Simulation summary

rev-vdW-DF2 gives hexagonal S1 Se1 Sn1 Zn1 [P63mc] (+1% biaxial strain parallel to (0001)) a V/N of 27.0 Å³ per atom.
r²SCAN+D3(BJ) predicts that monoclinic Br2 Hf1 S2 [C2/m] (+3% biaxial strain parallel to (001)) has a V/N of 27.0 Å³ per atom.
SCAN gives tetragonal Al3 Co2 Nb1 [P4/mmm] a V/N of 12.9 Å³ per atom.
GFN1-xTB (tight binding) predicts that monoclinic Pt1 S8 Sn1 Ti2 [P2/m] (remark: doubtful: it relaxed to a cell whose proportions differ from the given one's by over 8%) has a V/N of 16.6 Å³ per atom.
MACE-MPA-0 (machine-learned potential) predicts that tetragonal Ag2 Al5 Ti1 [I4/mmm] has a V/N of 16.1 Å³ per atom.
MS-B86bl gives tetragonal Hf1 O8 Zr3 [P422] a V/N of 11.3 Å³ per atom.
MACE-MPA-0 (machine-learned potential) gives monoclinic Ge4 Ni3 Pt1 [Pm] (under uniaxial strain of +4.5% in the [010] direction) a V/N of 14.7 Å³ per atom.
r²SCAN+SOC predicts that UNi5 [F-43m] has a V/N of 12.5 Å³ per atom.
LDA gives hexagonal Ag1 Al1 Ti1 [P63/mmc] a V/N of 15.7 Å³ per atom.
rVV10 gives monoclinic C18H16O4S2 [P21/c] a V/N of 9.8 Å³ per atom. In experiments on it, the volume is 10.39 Å³/atom (293 K, diffraction).
r2SCAN predicts that tetragonal Mo3 Nb4 W1 [I4/mmm] (50% unlike-species pairs, I4/mmm ordering) has a V/N of 16.7 Å³ per atom.
EAM (force field) predicts that monoclinic Ag1 Au1 Pd8 [P2/m] has a V/N of 15.1 Å³ per atom.
SevenNet-l3i5 (machine-learned potential) gives orthorhombic Cu1 Ir1 O4 [Cmmm] a V/N of 10.7 Å³ per atom.
vdW-DF gives monoclinic Cd4 Mg1 S1 Te4 [Cm] a V/N of 35.5 Å³ per atom.
PET-OMat-S+D3(BJ) (machine-learned potential) gives triclinic Hf1 S5 Te1 Zr2 [P1] (44% unlike-species pairs, P1 ordering) a V/N of 23.3 Å³ per atom.
SevenNet-0 (machine-learned potential) predicts that rhombohedral Co1 Ir4 Pd3 Sr8 [R3m] has a V/N of 35.2 Å³ per atom.
r2SCAN gives monoclinic As1 Ba1 Cu1 O1 Sr1 [Pm] (57% unlike-species pairs, Pm ordering) a V/N of 22.9 Å³ per atom.
r2SCAN gives trigonal Cs2 F6 Mo1 [P-3m1] a V/N of 18.9 Å³ per atom.
r2SCAN gives tetragonal Si2 Ti2 Zr1 [P4/mbm] (under uniaxial strain of -3% in the [001] direction) a V/N of 16.0 Å³ per atom.
PBEsol gives tetragonal Ga2 N5 Sc3 [I-4m2] a V/N of 13.0 Å³ per atom.
CHGNet 0.3.0 (machine-learned potential) gives MnCoF6 [R-3] a V/N of 12.6 Å³ per atom.
EAM (force field) gives cubic Fe1 Pd1 [Pm-3m] (remark: not the ground state) a V/N of 13.1 Å³ per atom.
HISS predicts that Ta5Al [C2/m] (at 6 GPa) has a V/N of 17.3 Å³ per atom.
WC gives trigonal Pb5 S3 Te3 Zn1 [P3m1] a V/N of 27.5 Å³ per atom.